First-principles data

NbMo₂TaS₈ (space group P-6m2, no. 187) by PBE+D3(BJ) (remark: doubtful) => density of states within about 0.4 eV of the Fermi level 0.344 states/eV per atom
TaNb₄VN₆ (space group P-6, no. 174), uniaxially strained by -1% along [1-100] by r2SCAN => density of states within about 0.4 eV of the Fermi level 0.198 states/eV per atom, energy relative to the unstrained cell 1.543 meV/atom, uniaxial stress, positive in tension -4.233 GPa
Pb₃HfNb₂O₉ (space group Cmmm, no. 65) by r2SCAN => density of states within about 0.4 eV of the Fermi level 0.302 states/eV per atom
rock-salt VO (space group Fm-3m, no. 225), +3% biaxial (110) strain at constant perpendicular cell length by AM05 => density of states within about 0.4 eV of the Fermi level 0.787 states/eV per atom, largest spin moment on one atom 1.826 μB
W₂Mo₂Ge₃Si₅ (space group Amm2, no. 38) by PBEsol => density of states within about 0.4 eV of the Fermi level 0.170 states/eV per atom
NiPtAg₂Cu₄ (space group P4/mmm, no. 123), +2.4% biaxial (001) strain at constant perpendicular cell length by PBEsol => density of states within about 0.4 eV of the Fermi level 0.462 states/eV per atom, energy relative to the unstrained cell 15.41 meV/atom, mean in-plane stress, positive in tension 7.331 GPa
fluorite-type NbH2 (space group Fm-3m) by r2SCAN => density of states within about 0.4 eV of the Fermi level 0.333 states/eV per atom, highest zone-centre vibration of the computed cell 1362 cm⁻¹
IrCo₄Si₁₀ (space group I4/mmm, no. 139) by PBEsol => density of states within about 0.4 eV of the Fermi level 0.358 states/eV per atom
Co₉PtNi₂ (space group P4/mmm, no. 123) by r²SCAN+rVV10 => density of states within about 0.4 eV of the Fermi level 0.857 states/eV per atom, spin polarisation near the Fermi level -67.62 %, largest spin moment on one atom 1.976 μB
TaNb2Ru9 (space group P4/mmm), -2.4% uniaxial strain along [110] by PBEsol => density of states within about 0.4 eV of the Fermi level 1.108 states/eV per atom
RuGe₂ (space group Cmce, no. 64), under biaxial strain of -1% in the (001) plane by r2SCAN => density of states within about 0.4 eV of the Fermi level 0.553 states/eV per atom, energy relative to the unstrained cell 1.691 meV/atom, mean in-plane stress, positive in tension -1.314 GPa
TiZrSe3Te (space group P21/m), on the lattice of HfZrSe3Te by PBE => density of states within about 0.4 eV of the Fermi level 0.308 states/eV per atom
HfZrNb₂O₈ (space group C222, no. 21) by RPBE+U (remark: doubtful) => density of states within about 0.4 eV of the Fermi level 0.527 states/eV per atom
ordered Hf₀.₁₂₅Ti₀.₈₇₅Si (space group Pm, no. 6) by r2SCAN => density of states within about 0.4 eV of the Fermi level 0.354 states/eV per atom
ordered Sn₀.₂₅Si₀.₂₅Ge₀.₅ (space group P31m, no. 157), under biaxial strain of +1.5% in the (0001) plane by PBEsol => density of states within about 0.4 eV of the Fermi level 0.102 states/eV per atom, energy relative to the unstrained cell 4.663 meV/atom, mean in-plane stress, positive in tension 2.104 GPa
Ta₁₂Pt₂AgAl (space group P2/m, no. 10) by PBE => density of states within about 0.4 eV of the Fermi level 0.924 states/eV per atom
Nb3AlC2 (space group P63/mmc) by r²SCAN+SOC => density of states within about 0.4 eV of the Fermi level 0.266 states/eV per atom
Ga₆SbPSe₄ (space group C2/m, no. 12), lattice fixed to that of Ga₆SbPTe₄ by PBE+D3(BJ) => density of states within about 0.4 eV of the Fermi level 0.359 states/eV per atom
SnSi₁₁ (space group C222, no. 21), under biaxial strain of -1.5% in the (001) plane by PBEsol => density of states within about 0.4 eV of the Fermi level 0.364 states/eV per atom, mean in-plane stress, positive in tension -3.302 GPa
D03 Fe3Ga (space group Fm-3m), spins alternating (110) planes by LDA (VWN) => density of states within about 0.4 eV of the Fermi level 1.253 states/eV per atom, largest spin moment on one atom 2.152 μB [expt.: Fe3Ga (Fm-3m): ordered moment 2.5 μB (for Fe)]
Si₆C₅Ge (space group Cm, no. 8), under biaxial strain of +2.4% in the (001) plane by PBE => density of states within about 0.4 eV of the Fermi level 0.076 states/eV per atom, mean in-plane stress, positive in tension 8.993 GPa
TaRuCN (space group P3m1, no. 156) by r2SCAN => density of states within about 0.4 eV of the Fermi level 0.508 states/eV per atom
Hf3Ta3BC5 (space group Cm), +1.6% biaxial strain in the (001) plane by vdW-DF-cx => density of states within about 0.4 eV of the Fermi level 0.271 states/eV per atom
Pd₄Au₃Ag₂In₃ (space group P-3m1, no. 164) by r2SCAN => density of states within about 0.4 eV of the Fermi level 0.321 states/eV per atom